First-principles data

With HSE06, we obtain for monoclinic AuRbBr3 (C2/m, monoclinic) a calculated smallest direct band-gap energy E_g,dir of 0.89 eV. With PBE, we obtain for monoclinic Al2SiO2N2 (P2_1/m, monoclinic) a cell volume per atom of 11.3 Å³/atom. Calculations on Ba3SrCa2Mo2O12 (P-4m2) with r2SCAN yield a cell volume per atom of 14.6 Å³/atom. Calculations on tetragonal Ir2Os2Ni (I4/mmm, tetragonal) (compare: elements) with PBEsol yield a V_PBEsol of 13.32 Å³/atom, an E_form at the PBEsol level of 0.047 eV atom⁻¹ and a largest magnetic moment on any atom in GGA-PBEsol of 0.00 μB. Calculations on hexagonal Zn3KCs2As3 (P6_3/mcm, hexagonal) with r²SCAN+rVV10 yield a formation enthalpy of -0.56 eV atom⁻¹. With r²SCAN+rVV10, we obtain for rhombohedral RuBaCl6 (R-3m, rhombohedral) a cell volume per atom of 25.0 Å³/atom. With r2SCAN, we obtain for tetragonal PdCdTl2Cl6 (I4/mmm, tetragonal) a formation enthalpy of -1.05 eV atom⁻¹. Experimentally, In5CoYb (P4/mmm) has a volume of 22.07 Å³/atom (diffraction). With r2SCAN, we obtain for tetragonal In5CoYb (P4/mmm, tetragonal) a cell volume per atom of 21.9 Å³/atom. With r2SCAN, we obtain for monoclinic AlK2RbO3 (C2/m, monoclinic) a net spin moment of 0.00 μB per atom. Calculations on cubic SnV3 (Pm-3n, cubic) with r2SCAN yield a density of 7.10 g/cm3, a cohesive energy (E_coh) of 4.47 eV atom⁻¹ and a DOS at the Fermi level of 0.18 per eV per atom. As measured, RhLiGeO4 (spinel) has a density of 5.55 g/cm³ (X-ray density). With r2SCAN, we obtain for orthorhombic RhLiGeO4 (Imma, orthorhombic) a density of 5.63 g/cm3, a formation energy ΔE_cp relative to the most competing phases of -58 meV/atom and a cohesive energy (E_coh) of 4.86 eV atom⁻¹. With r2SCAN, we obtain for YPtP (P63/mmc) a bulk modulus B_0 of 137 GPa.